Simulation summary

LiNO3 (R-3c), +0.5% uniaxial strain along [1-100] | DFT-PBEsol | atomic volume 9 Å³ per atom
D022 Pd3In, (001)-plane biaxial strain: -3% | PET-OMat-S (machine-learned potential) | atomic volume 16 Å³ per atom
WAl2Mo2C5 (R3m, No. 160) | DFT-r2SCAN | atomic volume 10 Å³ per atom
Mn3FeCo2Ni6 (Pmm2, No. 25), (001)-plane biaxial strain: +2% | PET-OMat-S (machine-learned potential) | atomic volume 12 Å³ per atom
C2H6Zn (P2_1/c, No. 14), P = 6 GPa | PET-OMat-S+D3(BJ) (machine-learned potential) | atomic volume 7 Å³ per atom
ScBN2 (C2/m, No. 12) | PET-OMat-S (machine-learned potential) | atomic volume 9 Å³ per atom
Sn4SSe2Te (P4/mmm, No. 123) | DFT-PBEsol | atomic volume 27 Å³ per atom
TaCoSi (P-42m, No. 111) | DFT-PBEsol | atomic volume 15 Å³ per atom
Sn (C2/m, No. 12) | DFT-PBEsol | atomic volume 36 Å³ per atom [experiment: Sn (I41/amd): volume = 27.05 Å³/atom (diffraction)]
CsCl-type PbS | rSCAN | atomic volume 24 Å³ per atom [experiment: PbS (Fm-3m): volume = 26.15 Å³/atom (diffraction)]
Pd (Im-3m, No. 229) | DFT-PBEsol | atomic volume 15 Å³ per atom [experiment: Pd (Fm-3m): volume = 14.75 Å³/atom (diffraction)]
Cu2ZnBr2I2 (P1, No. 1) | DFT-PBEsol | atomic volume 27 Å³ per atom
HfTi2PtSe8 (P2/m, No. 10) | rev-vdW-DF2 | atomic volume 22 Å³ per atom
K4HF3 (Pm-3m, No. 221) | DFT-r2SCAN | atomic volume 19 Å³ per atom
Ba3Mg3In2Ga (P-62m, No. 189), (11-20)-plane biaxial strain: +1% | r2SCAN+SOC | atomic volume 33 Å³ per atom
NbNiGe (Pnma), -1% biaxial strain in the (001) plane | DFT-PBEsol | atomic volume 14 Å³ per atom